First-principles data

TeO2Se (P4/mmm), on the lattice of WO2Se
functional: DFT-PBE
calculated bandgap energy: 0.0 eV

LaYAl2S6 (R32, #155), +2.4% biaxial strain in the (0001) plane
functional: HSE06@PBE
calculated bandgap energy: 2.4 eV

Mg2AsCl (R3m)
functional: PBE+D3
calculated bandgap energy: 0.0 eV

TlAlSSe (R3m, #160), +2.25% biaxial strain in the (0001) plane, other dimensions held
functional: DFT-r2SCAN
calculated bandgap energy: 0.3 eV

AgTlTe (Pnma, #62), +1.6% biaxial strain in the (001) plane
functional: HSE06@PBE
calculated bandgap energy: 1.2 eV

Ti3GeO8 (Cm, #8)
functional: HSEsol
calculated bandgap energy: 4.2 eV

alpha-lithium gallate, -0.5% uniaxial strain along [0001]
functional: PBE0@PBE
calculated bandgap energy: 6.5 eV
measured: unstrained LiGaO2 (Pna21): band gap 5.6 eV (powder, optical band gap)

α-tungsten trioxide (P4/nmm, #129)
functional: LAK
calculated bandgap energy: 1.1 eV
measured: WO3 (P21/c): band gap 2.6 eV

InSc3Al2N6 (P3m1), on the lattice of InGa3Al2N6
functional: DFT-PBE
calculated bandgap energy: 1.8 eV

ordered Sc0.75Al0.25N (P4/mmm, #123), +2.4% uniaxial strain along [110], other dimensions held
functional: HSEsol
calculated bandgap energy: 1.0 eV

W2MoSnS8 (P-6m2, #187)
functional: optB88-vdW
calculated bandgap energy: 0.0 eV

Au2AlGaSSe3 (P3m1, #156)
functional: DFT (LDA)
calculated bandgap energy: 0.0 eV

Zn6STe5 (P-4m2, #115)
functional: HSE06@PBE
calculated bandgap energy: 2.0 eV

WMo2Pt6 (C2/m, #12), -1.6% uniaxial strain along [001]
functional: DFT-PBEsol
calculated bandgap energy: 0.0 eV

Ca2NCl (R-3m), -1% uniaxial strain along [0001]
functional: HSE06@PBE
calculated bandgap energy: 3.7 eV

BaLaC12 (P4/mmm)
functional: DFT (LDA)
calculated bandgap energy: 0.0 eV

SnGeSeTe (Pm, #6)
functional: HSE06@PBE
calculated bandgap energy: 0.6 eV

LiSi2 (P-3m1, #164)
functional: DFT-PBE
calculated bandgap energy: 0.0 eV

WS2, sheet
functional: WC
calculated bandgap energy: 1.9 eV

SiGeN2O (P2_1, #4)
functional: HSE06@PBE
calculated bandgap energy: 5.5 eV

ordered GaTe0.5Se0.5 (P-6m2, #187), at 1 GPa
functional: PBE0@PBE
calculated bandgap energy: 1.4 eV
measured: GaTe0.5Se0.5 (alloy, monoclinic, C2/m): band gap 1.8 eV (nanostructure, photoluminescence)

SrPbTi2O6 (I4mm, #107), +1.5% uniaxial strain along [100]
functional: DFT-HSE06
calculated bandgap energy: 3.3 eV
measured: Pb0.5Sr0.5TiO3 (alloy): optical gap 3.55 eV (film)

ordered Cd0.5Hg0.5Br2 (P-4m2, #115)
functional: HSEsol
calculated bandgap energy: 2.7 eV

rock-salt lead telluride
functional: HSEsol
calculated bandgap energy: 1.0 eV
measured: band gap 0.31 eV (cubic, 298 K)